MoReS4, sheet, -1.6% biaxial strain in its plane
functional: DFT-PBE
work function: 4.48 eV

cubic AgRb₂SbCl₆ (Fm-3m, cubic), under biaxial strain of +2.4% in the (111) plane
functional: PET-MAD-S 1.6 (machine-learned potential)
V/N: 30.5 A^3/atom

rhombohedral ordered Mg₀.₂Zn₀.₈Se₀.₆Te₀.₄ (R3m, rhombohedral), using the MgCd₄Se₃Te₂ cell parameters
functional: SCAN
electron effective mass m*: 0.10 m_0

MoO3-II (P21/m), +1.6% uniaxial strain along [010]
functional: DFT (LDA)
V/N: 11.9 A^3/atom
experimental value: unstrained MoO3 (Pnma): volume 12.69 Å³/atom (diffraction)

cubic BiKNa₂F₆ (Fm-3m, cubic)
functional: DFT-PBEsol
ΔH_f: -2.37 eV per atom

InB2N2P (P3m1)
functional: DFT-PBEsol
V/N: 11.0 A^3/atom

SnO, two-dimensional crystal, +1% in-plane biaxial strain
functional: DFT (LDA)
strain-induced change in total energy: 0.736 meV/atom
mean normal membrane stress (tension positive): 0.488 N/m

tetragonal TaO₂F (P4₂/mmc, tetragonal), under 3 GPa pressure
functional: DFT-PBE
remark: doubtful
orientationally averaged effective hole mass (harmonic average): 2.148 m_0

tetragonal SnZnLi₂S₄ (I-42m, tetragonal), +1.5% axial strain in the [100] direction
functional: DFT-r2SCAN
V/N: 21.2 A^3/atom

hexagonal ZnTe (P6₄22, hexagonal)
functional: Stillinger-Weber (force field)
remark: doubtful: it relaxed to a cell whose proportions differ from the given one's by over 8%; without LO-TO splitting
ω_max(Γ): 237 1/cm
experimental value: ZnTe (zinc blende, F-43m): highest zone-centre phonon 177 cm⁻¹ (single crystal, 300 K, off-resonance Raman)

perite BiPbO₂Cl, under biaxial strain of -2% in the (100) plane
functional: DFT-PBE
strain-induced change in total energy: 5.535 meV/atom
half-trace of the in-plane stress tensor (compression negative): -2.216 GPa

cubic SrTiO3 (Pm-3m), at 1.5 GPa
functional: TASK
remark: doubtful
orientationally averaged effective hole mass (harmonic average): 1.179 m_0

trigonal IrMo (P-3m1, trigonal)
functional: WC
density of states N(E) averaged over approximately E_F ± 0.2 eV: 0.955 states/eV per atom

Pt2NiZn (C2/m)
functional: DFT (LDA)
lowest ω_opt(Γ) (< 0 if imaginary): 112.8 1/cm

hexagonal MoP, under biaxial strain of -1% in the (10-10) plane
functional: vdW-DF-cx
density of states N(E) averaged over approximately E_F ± 0.2 eV: 0.389 states/eV per atom
average electron speed at the Fermi level: 6.221 10⁵ m/s
strain-induced change in total energy: 4.113 meV/atom
half-trace of the in-plane stress tensor (compression negative): -4.690 GPa

orthorhombic Nb₂Pd₃Se₈ (Pbam, orthorhombic), under biaxial strain of +2% in the (001) plane
functional: DFT-PBEsol
electron effective mass m*: 0.43 m_0

TiVGe4 (F222), -1.6% uniaxial strain along [100]
functional: DFT-PBE
V/N: 15.3 A^3/atom

orthorhombic Ti₂HfPb₃O₉ (Cmmm, orthorhombic)
functional: SevenNet-0 (machine-learned potential)
V/N: 13.2 A^3/atom

cubic Rb₂Se, under biaxial strain of +2.4% in the (110) plane, other dimensions fixed
functional: PBE+D3(BJ)
strain-induced change in total energy: 5.125 meV/atom
half-trace of the in-plane stress tensor (compression negative): 0.754 GPa

orthorhombic ordered Sn₀.₂₅Ge₀.₂₅Si₀.₅O₂ (Pmmm, orthorhombic)
functional: rigid-ion Morse (force field)
V/N: 9.5 A^3/atom

YPtBi (F-43m), -2% uniaxial strain along [111]
functional: DFT-PBE
remark: without LO-TO splitting
ω_max(Γ): 159 1/cm

trigonal ordered Sn₀.₂₅Si₀.₇₅ (P3m1, trigonal)
functional: DFT-PBEsol
V/N: 23.3 A^3/atom

ordered AlTe₀.₂₅Se₀.₂₅S₀.₅, two-dimensional crystal
functional: DFT-PBE
lowest ω_opt(Γ) (< 0 if imaginary): 59.99 1/cm

monoclinic ordered Sn₀.₂₅Ge₀.₇₅Se (Pm, monoclinic), -0.75% axial strain in the [010] direction
functional: GLLB-SC
calculated energy gap: 1.12 eV

Ca2ZrTiO6 (P4mm)
functional: DFT-PBE
remark: doubtful: it includes the strain energy of another functional's geometry
ΔH_f: -3.15 eV per atom

TiNbSi4 (Amm2)
functional: DFT-PBE
V/N: 14.7 A^3/atom

rhombohedral Fe₂BiScO₆ (R3, rhombohedral), non-spin-polarized
functional: MS2
density of states N(E) averaged over approximately E_F ± 0.2 eV: 0.556 states/eV per atom

tetragonal Al₃Pt (P4/mmm, tetragonal)
functional: DFT (LDA)
density of states N(E) averaged over approximately E_F ± 0.2 eV: 0.329 states/eV per atom
average electron speed at the Fermi level: 8.465 10⁵ m/s

hexagonal ReSTe (P-6m2, hexagonal)
functional: rev-vdW-DF2
ΔH_f: -0.05 eV per atom

rhombohedral GeBiSbTe₄ (R3m, rhombohedral)
functional: DFT (LDA)
V/N: 30.4 A^3/atom

K2PdC2 (P-3m1), -1.2% uniaxial strain along [0001]
functional: vdW-DF-cx
strain-induced change in total energy: 2.952 meV/atom
tension-positive uniaxial stress: -3.377 GPa

ZrTeO4 (Cmmm)
functional: DFT-PBEsol
lowest ω_opt(Γ) (< 0 if imaginary): -239.2 1/cm
orientationally averaged electronic relative permittivity ε_r,∞: 7.186